First-principles data

As measured, ZrN (Fm-3m) has a plasma energy of 8.08 eV (film, Drude-Lorentz fit to a published dielectric function). rock-salt zirconium mononitride was studied in r²SCAN, where its minimum over directions of the r2SCAN phonon-limited resistivity ρ at room temperature equals 14.45 uOhm cm, its r2SCAN electrical resistivity anisotropy ratio (max/min) equals 1.00, its phonon-limited resistivity at 77 K from the Ziman formula (r2SCAN) equals 1.39 uOhm cm, its phonon-limited (1/ρ)(dρ/dT) at room temperature from r2SCAN equals 0.421 % per K, its Drude transport lifetime τtr at room temperature equals 4.27 fs and its unscreened plasma frequency ωp from the r²SCAN functional equals 8.90 eV. Within r²SCAN, hexagonal RbLa3Se4 (P6_3/mmc) is found to have a minimum over directions of the r2SCAN phonon-limited resistivity ρ at room temperature of 53.02 uOhm cm. Within r²SCAN, half-Heusler NiZnSb is found to have a minimum over directions of the r2SCAN phonon-limited resistivity ρ at room temperature of 7.71 uOhm cm, a r2SCAN electrical resistivity anisotropy ratio (max/min) of 1.00, a phonon-limited resistivity at 77 K from the Ziman formula (r2SCAN) of 1.28 uOhm cm, a phonon-limited (1/ρ)(dρ/dT) at room temperature from r2SCAN of 0.358 % per K, a Drude momentum relaxation time at room temperature calculated with r²SCAN of 13.8 fs and an unscreened plasma frequency ωp from the r²SCAN functional of 6.78 eV. Within r²SCAN, orthorhombic Tb3ReB7 (Cmcm) is found to have a minimum over directions of the r2SCAN phonon-limited resistivity ρ at room temperature of 107.68 uOhm cm, a r2SCAN electrical resistivity anisotropy ratio (max/min) of 1.81, a phonon-limited resistivity at 77 K from the Ziman formula (r2SCAN) of 15.48 uOhm cm, a phonon-limited (1/ρ)(dρ/dT) at room temperature from r2SCAN of 0.434 % per K, a Drude momentum relaxation time at room temperature calculated with r²SCAN of 10.6 fs and an unscreened plasma frequency ωp from the r²SCAN functional of 1.79 eV. Within r²SCAN, monoclinic Hf6C5 (C2/m) is found to have a minimum over directions of the r2SCAN phonon-limited resistivity ρ at room temperature of 14.78 uOhm cm, a r2SCAN electrical resistivity anisotropy ratio (max/min) of 1.44, a phonon-limited resistivity at 77 K from the Ziman formula (r2SCAN) of 1.58 uOhm cm, a phonon-limited (1/ρ)(dρ/dT) at room temperature from r2SCAN of 0.482 % per K, a Drude momentum relaxation time at room temperature calculated with r²SCAN of 19.4 fs and an unscreened plasma frequency ωp from the r²SCAN functional of 3.83 eV. monoclinic Pd8Au2Al (C2/m) was studied in r²SCAN, where its minimum over directions of the r2SCAN phonon-limited resistivity ρ at room temperature equals 10.33 uOhm cm. Within r²SCAN, Nd5Mg (R32) is found to have a minimum over directions of the r2SCAN phonon-limited resistivity ρ at room temperature of 145.51 uOhm cm. Within r²SCAN, orthorhombic Pr2Ir3Si5 (Ibam) is found to have a minimum over directions of the r2SCAN phonon-limited resistivity ρ at room temperature of 63.48 uOhm cm. orthorhombic Sc4TaN5 (Immm) was studied in r²SCAN, where its minimum over directions of the r2SCAN phonon-limited resistivity ρ at room temperature equals 30.18 uOhm cm, its r2SCAN electrical resistivity anisotropy ratio (max/min) equals 3.70, its phonon-limited resistivity at 77 K from the Ziman formula (r2SCAN) equals 7.51 uOhm cm, its phonon-limited (1/ρ)(dρ/dT) at room temperature from r2SCAN equals 0.391 % per K, its Drude momentum relaxation time at room temperature calculated with r²SCAN equals 5.0 fs and its unscreened plasma frequency ωp from the r²SCAN functional equals 4.59 eV. Within r²SCAN, monoclinic Pt3Si (C2/m) is found to have a minimum over directions of the r2SCAN phonon-limited resistivity ρ at room temperature of 22.43 uOhm cm. orthorhombic Ni2PtB (Cmcm) was studied in r²SCAN, where its minimum over directions of the r2SCAN phonon-limited resistivity ρ at room temperature equals 10.60 uOhm cm, its r2SCAN electrical resistivity anisotropy ratio (max/min) equals 1.66, its phonon-limited resistivity at 77 K from the Ziman formula (r2SCAN) equals 1.93 uOhm cm, its phonon-limited (1/ρ)(dρ/dT) at room temperature from r2SCAN equals 0.381 % per K, its Drude momentum relaxation time at room temperature calculated with r²SCAN equals 19.1 fs and its unscreened plasma frequency ωp from the r²SCAN functional equals 4.47 eV. Within r²SCAN, Cu2Te3 (Pmma) is found to have a minimum over directions of the r2SCAN phonon-limited resistivity ρ at room temperature of 44.04 uOhm cm. Within r²SCAN, cubic MgRu2Sb (Fm-3m) is found to have a minimum over directions of the r2SCAN phonon-limited resistivity ρ at room temperature of 4.35 uOhm cm, a r2SCAN electrical resistivity anisotropy ratio (max/min) of 1.00, a phonon-limited resistivity at 77 K from the Ziman formula (r2SCAN) of 0.60 uOhm cm, a phonon-limited (1/ρ)(dρ/dT) at room temperature from r2SCAN of 0.369 % per K, a Drude momentum relaxation time at room temperature calculated with r²SCAN of 34.0 fs and an unscreened plasma frequency ωp from the r²SCAN functional of 5.75 eV. Zr3ZnO (Cmcm) was studied in r²SCAN, where its minimum over directions of the r2SCAN phonon-limited resistivity ρ at room temperature equals 28.18 uOhm cm. Within r²SCAN, ScPt2In2 (P-3m1) is found to have a minimum over directions of the r2SCAN phonon-limited resistivity ρ at room temperature of 6.22 uOhm cm, a r2SCAN electrical resistivity anisotropy ratio (max/min) of 1.90, a phonon-limited resistivity at 77 K from the Ziman formula (r2SCAN) of 1.65 uOhm cm, a phonon-limited (1/ρ)(dρ/dT) at room temperature from r2SCAN of 0.354 % per K, a Drude momentum relaxation time at room temperature calculated with r²SCAN of 22.7 fs and an unscreened plasma frequency ωp from the r²SCAN functional of 4.88 eV. Within r²SCAN, Nb2BN (Cmcm) is found to have a minimum over directions of the r2SCAN phonon-limited resistivity ρ at room temperature of 16.48 uOhm cm, a r2SCAN electrical resistivity anisotropy ratio (max/min) of 2.43, a phonon-limited resistivity at 77 K from the Ziman formula (r2SCAN) of 3.14 uOhm cm, a phonon-limited (1/ρ)(dρ/dT) at room temperature from r2SCAN of 0.397 % per K, a Drude momentum relaxation time at room temperature calculated with r²SCAN of 8.8 fs and an unscreened plasma frequency ωp from the r²SCAN functional of 4.78 eV.